Computed values

Experimentally, MgS (Fm-3m) has a bulk modulus of 78.9 GPa (powder, high-pressure equation of state). Calculations on NiAs-type magnesium sulphide with r2SCAN yield a bulk modulus K of 81 GPa.

Calculations on Hf2NbFe4Ge4 (space group Immm) (spins ferromagnetic) with PBEsol yield a net magnetic moment μ of 0.42 μB/atom.

With HSE06, we obtain for GeSbF5 (space group P1, #1) (remark: doubtful: it includes the strain energy of another functional's geometry) a formation energy from the elements of -2.23 eV atom⁻¹.

Calculations on SnSi4O9 (space group C2, #5) (at 4.5 GPa) with PET-OMAD-S (machine-learned potential) yield a cell volume per atom of 10.8 A^3/atom.

Calculations on Sr2MgGa2As4 (space group C2/m, #12) (shear strain of +1.5% between the [100] and [010] directions) with PBEsol yield a DOS within ~0.2 eV of EF of 0.192 states/eV per atom, a ΔE vs. the undeformed cell of 0.450 meV per atom and a shearing stress of 0.412 GPa.

Calculations on PbSiO4 (space group F-43m, #216) with SevenNet-l3i5 (machine-learned potential) yield a formation energy from the elements of -1.50 eV atom⁻¹.

With PBEsol, we obtain for PtCo3 (space group Pm-3m) (-2.4% biaxial strain in the (110) plane) a ρ_calc of 13.60 g/cm³, a mean NN distance of 2.488 Å, a shortest Pt–X distance (X in the first shell) of 2.488 Å, a d_max from Pt to its first coordination shell of 2.595 Å and a relative change in the (110) interplanar spacing of 1.803 %.

With LDA (VWN), we obtain for SrAuGe2 (space group Cmcm, #63) a DOS within ~0.2 eV of EF of 0.391 states/eV per atom.

Calculations on AgH4C2N3Te2 (space group P21/c) with SevenNet-0+D3(BJ) (machine-learned potential) (remark: doubtful: it relaxed to a cell whose proportions differ from the given one's by over 8%) yield a polycrystalline shear modulus in the Voigt-Reuss-Hill approximation of 6.29 GPa, a Hill-averaged Young's modulus of 17.00 GPa and a Poisson's ratio (Hill) of 0.352.

Calculations on Ga3BN2Sb2 (space group Pm) with r2SCAN (remark: doubtful: it includes the strain energy of another functional's geometry) yield a formation energy from the elements of -0.12 eV atom⁻¹.

With PBEsol, we obtain for SrZnOTe (space group P6_3mc, #186) a bulk modulus K of 51 GPa.

With PET-MAD-S 1.6 (machine-learned potential), we obtain for TlIF6 (space group R-3m, #166) a polycrystalline shear modulus in the Voigt-Reuss-Hill approximation of 6.77 GPa, a Hill-averaged Young's modulus of 18.00 GPa, an elastic constant C11 of 34.13 GPa, an elastic constant C12 of 13.72 GPa, an elastic constant C13 of 9.36 GPa and an elastic constant C33 of 27.93 GPa.

Calculations on InAl2P2Bi (space group Imm2, #44) with PET-OMAD-S (machine-learned potential) yield a polycrystalline shear modulus in the Voigt-Reuss-Hill approximation of 24.49 GPa, a Hill-averaged Young's modulus of 64.80 GPa, a Poisson's ratio (Hill) of 0.323, a longitudinal sound velocity vl (polycrystalline) of 4.411 km s⁻¹, an aggregate shear-wave velocity VS of 2.255 km s⁻¹ and a θD from elastic constants of 256.3 K.

Calculations on SnPt4S7Se3 (space group P3m1) with r2SCAN+D3(BJ) yield a formation energy from the elements of -0.48 eV atom⁻¹.

As measured, Sb2S3 (Pnma) has a formation enthalpy of -0.3138 eV/atom (stibnite, 298.15 K). Calculations on stibnite (antimony(III) sulfide) with PBEsol+D3 (remark: doubtful: it includes the strain energy of another functional's geometry) yield a formation energy from the elements of -0.46 eV atom⁻¹.

With PBEsol+SOC, we obtain for UBi2O6 (space group P-3m1, #164) (+1.5% (0001) biaxial strain, out-of-plane dimension fixed) a ΔE vs. the undeformed cell of 6.758 meV per atom and a half-trace of the in-plane stress tensor (compression negative) of 5.073 GPa.